Simulation summary

Compound  Space group  Case  Method  Remark  Result  experiment
WMoAgAl9  P312  -  MACE-MPA-0 (machine-learned potential)  -  B0 139 GPa  -
CZTS  P-42m, #111  -  PBEsol  -  electronic DOS in a window of about ±0.4 eV centered on the Fermi energy 0.151 states/eV per atom  -
Ag6Au2TeSe3  R3, #146  -  mBEEF  doubtful: it includes the strain energy of another functional's geometry  Ag3AuSe2–Ag3AuTe2 mixing energy (R32 endmembers as reference) -1.463 meV/atom  -
ScInS3  P21/m  on the lattice of ScInSe3  HSE06  -  calculated band gap Eg 2.69 eV  -
Sc6AlSn  P4/mmm, #123  -  PET-OMAD-S (machine-learned potential)  -  Voigt–Reuss–Hill shear modulus 37.61 GPa; Young's modulus (Voigt–Reuss–Hill average) 93.55 GPa; C11 95.28 GPa; C12 41.05 GPa; C13 45.70 GPa; C33 92.04 GPa  -
AgSeF6  Fm-3m, #225  -  LDA  -  electronic DOS in a window of about ±0.2 eV centered on the Fermi energy 0.153 states/eV per atom; Voigt–Reuss–Hill shear modulus 17.63 GPa; Young's modulus (Voigt–Reuss–Hill average) 49.10 GPa; C11 167.7 GPa; C12 29.92 GPa; C44 3.48 GPa  -
SrMgAu2Si2  P-3m1, #164  -  r2SCAN  -  electronic DOS in a window of about ±0.2 eV centered on the Fermi energy 0.350 states/eV per atom; Drude plasma energy ħω_p averaged over directions 4.644 eV; ħω_p,ab 4.903 eV; intraband plasma frequency ωp (E ∥ c) 4.076 eV; orientationally averaged ρλ figure of merit 16.76 10⁻¹⁶ Ω m²; in-plane ρλ product 15.92 10⁻¹⁶ Ω m²  -
In4N2PSb  P3m1, #156  -3% equibiaxial strain in (0001), other strain components zero  PBEsol  doubtful  strain energy 19.98 meV/atom  -
Mg2HgPb  Fm-3m, #225  -  PBEsol  -  B0 49 GPa  -
InGa4P2Sb3  R3m, #160  in the InGa4P2As3 lattice  HSE12  doubtful  calculated band gap Eg 0.56 eV  -
Ge11C5  P3m1  -  PBEsol  without LO-TO splitting  highest Γ-point phonon frequency 1220 cm^-1  -
PbTiSe3  P4mm, #99  -  LDA  doubtful: it relaxed to a cell whose proportions differ from the given one's by over 8%  electronic DOS in a window of about ±0.2 eV centered on the Fermi energy 0.141 states/eV per atom  -
YFe2GeSi  I4mm, #107  +1.5% equibiaxial strain in (001), other strain components zero  HSE06  doubtful: the cells may be in different spin or electronic states, so their differences needn't come from the stated change  magnetic moment per atom 1.06 μB per atom  -
VCrIr3Mn3  P-6m2  +2% uniaxial strain along [11-20]  r2SCAN  -  softest optical mode frequency at q = 0 (negative if unstable) -59.92 cm^-1  -
TaAlF6  Fm-3m, #225  -  HSE06  -  calculated minimum direct band gap 4.336 eV; directionally averaged hole effective mass (harmonic mean) 1.144 mₑ  -
HfZrN  Cmmm, #65  -  r2SCAN-L  -  electronic DOS in a window of about ±0.2 eV centered on the Fermi energy 0.439 states/eV per atom  -
TiAl3-type TaNi3  -  -2.4% (001) biaxial strain  HSE06  -  softest optical mode frequency at q = 0 (negative if unstable) 155.9 cm^-1  -
C2GeSi7  Imm2, #44  -  PET-OMat-S (machine-learned potential)  -  softest optical mode frequency at q = 0 (negative if unstable) 100.4 cm^-1  -
Al2STe2  I41md, #109  -  LDA  -  atomic volume 32.6 A^3/atom  -
β-Si3N4  P63/m  at 6 GPa  r2SCAN  -  cell parameter a 7.546 Å; c-axis length 2.885 Å; crystal density 3.274 g/cm³; avg. NN distance rNN 1.719 Å; minimum distance from N to its nearest neighbors 1.717 Å; longest N bond length in the first coordination shell 1.723 Å  Si3N4 (β, P63/m) at ambient pressure: a = 7.595, c = 2.902 Å (X-ray diffraction), density = 3.1 g/cm³ (ceramic, hot-pressed)
TiTaNb  I4mm  -  r2SCAN-L  -  electronic DOS in a window of about ±0.2 eV centered on the Fermi energy 1.883 states/eV per atom; average vF 3.084 10⁵ m/s  -
chalcopyrite CuAlS2  I-42d  -  mBEEF  -  calculated band gap Eg 2.53 eV  band gap = 3.49 eV (chalcopyrite, direct)
rutile SnO2  P42/mnm  -  PBEsol  -  atomic volume 12.2 A^3/atom  volume = 11.91 Å³/atom (diffraction)
Mg2Pt3Zn3  Amm2, #38  -  r2SCAN  -  electron-phonon coupling constant λ 0.227; mean free path of electrons at 300 K 21.40 nm  -